Computed values

- Zn2Al2S2Se3 (#164): DFT-LDA volume 20.2 Å³ per atom
- IrCo3Ni2 (#38): SevenNet-0 (machine-learned potential) formation energy 0.05 eV per atom
- Ba4Sr3MgSn4 (#6): HSE theoretical band gap 0.46 eV
- NbMnFeGa (P-43m), on the lattice of VMnFeGa: GGA-PBEsol (remark: doubtful) density of states within about 0.4 eV of the Fermi level 0.853 states/eV per atom
- MgLi2TiS4 (#121): HSE theoretical band gap 3.15 eV
- W2NbAl5 (#139): GGA-PBEsol theoretical band gap 0.00 eV
- ordered PbCd3S3.5Se0.5 (#156): HSE onset of strong absorption (10 per μm) 2.774 eV, reflectance at 589 nm 20.17 %, refractive index at 589 nm 2.628, extinction coefficient at 589 nm 0.073, refractive index at 193 nm 2.108, extinction coefficient at 193 nm 1.666
- CuAl2-type iron digermanide: WC density of states within about 0.2 eV of the Fermi level 0.481 states/eV per atom, spin polarisation near the Fermi level -13.92 %, largest spin moment on one atom 1.288 μB [measured: ordered moment 1.2 μB (for Fe)]
- PdAg2Cu3Sn6 (#156), +2% uniaxial strain along [0001], other dimensions held: r²SCAN density of states within about 0.4 eV of the Fermi level 0.355 states/eV per atom, energy relative to the unstrained cell 3.019 meV/atom, uniaxial stress, positive in tension 2.573 GPa
- In6P2AsSb3 (#156): AM05 (remark: doubtful: it includes the strain energy of another functional's geometry) formation energy -0.10 eV per atom
- Sc2Cu2Sn (#127): PET-MAD-S 1.6 (machine-learned potential) (remark: without LO-TO splitting) highest zone-center phonon frequency 245 cm⁻¹
- WCu4 (#166): HSE volume 13.0 Å³ per atom
- MnNi3Al2 (#164): SevenNet-l3i5 (machine-learned potential) (remark: without LO-TO splitting) highest zone-center phonon frequency 307 cm⁻¹
- Pd6CoAl2 (Fmmm): r²SCAN (remark: doubtful) density of states within about 0.2 eV of the Fermi level 0.706 states/eV per atom, spin polarisation near the Fermi level -58.22 %
- YbRuS3 (#62): r²SCAN density 6.831 g/cm³, mean distance to the nearest neighbour 2.452 Å, lattice constant a 6.619 Å, lattice constant b 8.927 Å, lattice constant c 6.094 Å, mean distance from the S site to its first shell of neighbours 2.475 Å
- CaMnO3 (Cmcm): GGA-PBEsol net magnetic moment 0.60 μB per atom
- BaHOBr (#186), on the lattice of SrHOBr: r²SCAN mean distance to the nearest neighbour 1.824 Å, mean distance from the Ba site to its 3 nearest neighbours 2.548 Å
- zircon-type LuCrO4, spins alternating (001) planes: HSE (remark: doubtful) theoretical smallest direct gap 2.078 eV
- SrMg2Ir4Si4 (#121), at 5 GPa: HSE theoretical band gap 0.00 eV
- W6PtAl (#200): r2SCAN+SOC (remark: doubtful) density of states within about 0.2 eV of the Fermi level 0.406 states/eV per atom
- VNi2Te6 (#12): HSE (remark: doubtful: it includes the strain energy of another functional's geometry) formation energy -0.37 eV per atom
- thallous oxide (#166), -0.75% uniaxial strain along [11-20]: rev-vdW-DF2 hole mass (harmonic mean over directions) 0.184 m_e, energy relative to the unstrained cell 0.211 meV/atom, uniaxial stress, positive in tension -0.305 GPa
- CaFeRhP2 (#22), F222 order: r²SCAN density 5.779 g/cm³, mean distance to the nearest neighbour 2.388 Å, lattice constant a 5.521 Å, lattice constant b 9.860 Å, lattice constant c 16.52 Å
- SnSi2 (#53), +2% uniaxial strain along [010]: r²SCAN theoretical band gap 0.00 eV